PBE+D3 predicts that CrB-type CaSi (space group Cmcm, orthorhombic) (-0.8% equibiaxial strain in (001)) has an electronic density of states near the Fermi level (within about 0.2 eV) of 0.420 states/eV per atom, an average electron speed at the Fermi level of 4.015 10⁵ m/s, a strain energy E$_{s}$ of 1.131 meV atom⁻¹ and an average in-plane stress (σ$_{xx}$ + σ$_{yy}$)/2 (tensile > 0) of -1.014 GPa.

DFT (PBE) predicts that theta-NTa (P = 6 GPa) has an electronic density of states near the Fermi level (within about 0.2 eV) of 0.034 states/eV per atom.

DFT (PBEsol) gives ThCr2Si2-type As$_{2}$BaPd$_{2}$ (space group I4/mmm, tetragonal) an electronic density of states near the Fermi level (within about 0.2 eV) of 0.438 states/eV per atom.

DFT (PBEsol) gives WC-type NbN (space group P-6m2) an electronic density of states near the Fermi level (within about 0.2 eV) of 0.118 states/eV per atom, a ħω_p (directional average) of 1.653 eV, a ħω_p,ab of 1.765 eV, a ρ × λ (directional average) of 57.02 10⁻¹⁶ Ω m², a (ρλ)_ab of 50.99 10⁻¹⁶ Ω m² and a ρ$_{0}$ × λ (∥ c) of 74.68 10⁻¹⁶ Ω m². In the lab, NbN (Fm-3m) shows a plasma energy of 9.15 eV (film, Drude-Lorentz fit to a published dielectric function).

DFT (PBEsol) predicts that Si$_{2}$TiV (space group P4/mmm, tetragonal) has an electronic density of states near the Fermi level (within about 0.2 eV) of 0.750 states/eV per atom, an average electron speed at the Fermi level of 2.819 10⁵ m/s, a single-crystal elastic constant C11 of 171.7 GPa, a single-crystal elastic constant C12 of 185.6 GPa, a single-crystal elastic constant C13 of 46.20 GPa and a single-crystal elastic constant C33 of 314.3 GPa.

optB88-vdW predicts that Au$_{2}$Ba (space group P6/mmm, hexagonal) (+0.5% equibiaxial strain in (10$\bar{1}$0)) has an electronic density of states near the Fermi level (within about 0.2 eV) of 0.322 states/eV per atom, an average electron speed at the Fermi level of 6.227 10⁵ m/s, a strain energy E$_{s}$ of 0.166 meV atom⁻¹ and an average in-plane stress (σ$_{xx}$ + σ$_{yy}$)/2 (tensile > 0) of 0.262 GPa.

DFT (PBEsol) gives NiSi$_{2}$ (space group Fm$\bar{3}$m, cubic) an electronic density of states near the Fermi level (within about 0.2 eV) of 0.293 states/eV per atom, an average electron speed at the Fermi level of 6.608 10⁵ m/s, a ħω_p (directional average) of 5.492 eV and a ρ × λ (directional average) of 13.05 10⁻¹⁶ Ω m². Measurements on NiSi2 (Fm-3m) find a plasma energy of 4.6 eV (Drude fit to optical constants).

DFT-LDA gives CMoTi (space group P3m1, trigonal) an electronic density of states near the Fermi level (within about 0.2 eV) of 0.637 states/eV per atom and an average electron speed at the Fermi level of 2.039 10⁵ m/s.

r2SCAN+SOC gives TiP-type AsZr (space group P6$_{3}$/mmc, hexagonal) (P = 4 GPa) an electronic density of states near the Fermi level (within about 0.2 eV) of 0.303 states/eV per atom.

DFT-LDA predicts that Pt$_{2}$W (space group Immm, orthorhombic) has an electronic density of states near the Fermi level (within about 0.2 eV) of 0.538 states/eV per atom and an average electron speed at the Fermi level of 5.806 10⁵ m/s.

r2SCAN meta-GGA gives ZrMoGe₂ (space group R3̄m) (on the lattice of ZrTaGe2) an electronic density of states near the Fermi level (within about 0.2 eV) of 0.628 states/eV per atom and an average electron speed at the Fermi level of 3.097 10⁵ m/s.

vdW-DF-C09 predicts that Mo (space group Im-3m) (at 2.5 GPa) has an electronic density of states near the Fermi level (within about 0.2 eV) of 0.624 states/eV per atom and an average electron speed at the Fermi level of 8.037 10⁵ m/s.